TmSb (Fm-3m): calculated and measured properties

Lattice constant a: calculated: PBEsol 6.121 Å; PBE 6.241 Å | lab: 6.083 Å (NaCl type); 6.09 Å
Volume: calculated: MACE-MPA-0 (machine-learned potential) 28.94 Å³/atom; PET-OMat-S (machine-learned potential) 28.89 Å³/atom; PBE 30.38 Å³/atom; TM 28.95 Å³/atom; r²SCAN+D4 29.6 Å³/atom; r2SCAN 28.54 Å³/atom; r²SCAN+rVV10 28.13 Å³/atom; PBEsol 28.67 Å³/atom | lab: 29.65 Å³/atom (diffraction); 28.14 Å³/atom (diffraction)
Debye temperature: calculated: r²SCAN+rVV10 248 K | lab: 237 K